Computed values

Within r2SCAN, V3Re4N5 (P-6m2) is found to have a formation energy with respect to competing phases of 134 meV/atom, a cohesive energy Ec of 6.28 eV atom⁻¹ and a DOS at EF of 0.23 per eV per atom.
Within r2SCAN+rVV10, CsCaSiTe3 (P-31m) is found to have a calculated VBM–CBM gap of 2.20 eV.
Hf3H2Te2 (I41/acd) was studied in r2SCAN, where its average volume per atom equals 18.6 Å³/atom.
Lu6Ta3C8 (P-31m) was studied in r2SCAN, where its elastic shear modulus equals 135 GPa and its modulus of elasticity equals 323 GPa.
ScNiAs (F-43m) was studied in r2SCANh, where its calculated smallest direct band-gap energy Eg,dir equals 1.74 eV, its calculated SOC-corrected band gap equals 0.88 eV and its ρ equals 6.14 g/cm3.
Ca4Bi6O13 (Amm2) was studied in HSE06, where its formation energy equals -1.80 eV atom⁻¹.
CaNiMnO4 (Pmc21) was studied in r2SCAN+U, where its bulk modulus B equals 178 GPa.
scheelite-type yttrium vanadate was studied in r2SCAN, where its mean specific surface energy of the Wulff polyhedron equals 1.02 J/m^2, its percentage area of the main crystallographic form in the equilibrium habit equals 28 %, its flatness of the equilibrium crystal shape equals 1.27, its elongation of the equilibrium crystal shape equals 1, its sphericity of the equilibrium crystal shape equals 0.94 and its formation energy of a 5-nanometer particle equals -3.175 eV atom⁻¹.
Cs7SiAs7S15 (P1) was studied in r2SCAN+rVV10, where its ρ equals 3.51 g/cm3 and its cohesive energy Ec equals 3.39 eV atom⁻¹.
K3SrCaY3Mn4O16 (P-1) was studied in r2SCAN, where its mean specific surface energy of the Wulff polyhedron equals 0.56 J/m^2, its percentage area of the main crystallographic form in the equilibrium habit equals 66 %, its flatness of the equilibrium crystal shape equals 3.33 and its formation energy of a 5-nanometer particle equals -2.613 eV atom⁻¹.
ScNi4P3 (P4/mmm) was studied in r2SCAN, where its calculated VBM–CBM gap equals 0.00 eV.
Within r2SCAN, the (013) surface of HfNiGe (Pnma) (no spin) is found to have a surface energy γ of 2.03 J/m^2.
Within HSE06, Ga2Al5IrO12 (P-1) (carriers: electrons) is found to have a minimum eigenvalue of the electron effective mass tensor at the HSE06 level of 0.36 m0, an effective mass m* of electrons along the axis of largest mass from the HSE06 hybrid functional of 0.41 m0, an assured HSE06 electron DOS effective mass of 0.38 m0, a minimum same-k energy spacing from the lowest conduction band to the next near the conduction band minimum in HSE06 of 0.59 eV and a minimum vertical separation between the two lowest conduction bands near the CBM (HSE06, up to 5 eV) of 0.59 eV.
a Ta3SbO9(001) slab (P21/m) was studied in r2SCAN, where its semilocal ionisation potential IP = E_vac − EV equals 6.37 eV and its semilocal electron affinity χ = E_vac − EC equals 3.52 eV.
scheelite-type lanthanum orthoarsenate was studied in r2SCAN, where its ρ equals 5.77 g/cm3, its formation energy with respect to competing phases equals 8 meV/atom and its cohesive energy Ec equals 5.63 eV atom⁻¹.
a Li3Ir3In2(211) slab (P-4m2) was studied in r2SCAN+rVV10, where its surface energy γ equals 1.42 J/m^2.
Within r2SCAN+rVV10, Y2CClF (P3m1) is found to have a ρ of 4.53 g/cm3, a formation energy with respect to competing phases of 18 meV/atom and a cohesive energy Ec of 6.01 eV atom⁻¹.
Within r2SCAN, L10 iron platinum is found to have a maximum magnetic moment on an individual atom of 3.29 μ_B, a saturation magnetization of 1.49 T, an absolute value of the spin polarization at EF of 56 % and an energy of the lowest non-ferromagnetic order relative to the ferromagnetic state of 24 meV per magnetic atom. In the lab, FePt (P4/mmm) shows an ordered moment of 2.8 μB (for Fe, by neutron diffraction, on a bulk sample) and a net moment of 1.7 μB/atom.
Mo2Te3Se (P3m1) was studied in r2SCAN+rVV10, where its average volume per atom equals 24.3 Å³/atom.
Within r2SCAN+rVV10, beta-white elemental phosphorus is found to have a STH level depth of 0.41 eV and a STH binding energy of 0.01 eV.
MgMo5Zn4Al10 (I4/m) was studied in r2SCAN, where its magnetic moment per atom equals 0.00 μB per atom.
Pt7Te (I4/mmm) was studied in r2SCAN+rVV10, where its elastic shear modulus equals 47 GPa and its modulus of elasticity equals 123 GPa.
Fe17V2O4(PO4)11 (P1) was studied in r2SCAN+U, where its formation energy equals -2.16 eV atom⁻¹.
a NaGdSi2N4(110) slab (I-4) was studied in r2SCAN (remark: may be polar), where its surface energy γ equals 1.94 J/m^2.
Within r2SCAN, Ni2RhP2 (Cmcm) is found to have a magnetic moment per atom of 0.00 μB per atom.
The V_N^0 defect in ZnTi6N4 (Cmcm) (at the N-rich extreme) was studied in r2SCAN, where its formation energy equals 3.77 eV.
a Fe5SiN6(310) slab (C2) was studied in r2SCAN, where its surface energy γ equals 1.74 J/m^2.
Hf2Ti2C3As (P63/mmc) was studied in r2SCAN, where its average volume per atom equals 12.9 Å³/atom.
Within r2SCAN, a HfTaTc2(110) slab (Fm-3m) is found to have a work function Φ of 4.45 eV.
Cu3Ru4O12 (Im-3) was studied in r2SCAN, where its elongation of the equilibrium crystal shape equals 1, its flatness of the equilibrium crystal shape equals 1, its percentage area of the main crystallographic form in the equilibrium habit equals 50 %, its mean specific surface energy of the Wulff polyhedron equals 1.43 J/m^2, its formation energy of a 5-nanometer particle equals -0.903 eV atom⁻¹ and its sphericity of the equilibrium crystal shape equals 0.96.
La2Zn2O5 (Ima2) was studied in r2SCAN, where its calculated smallest direct band-gap energy Eg,dir equals 1.98 eV and its calculated SOC-corrected band gap equals 1.98 eV.
iron microcline (KFeSi3O8) was studied in r2SCAN+U, where its elastic shear modulus equals 25 GPa and its modulus of elasticity equals 65 GPa.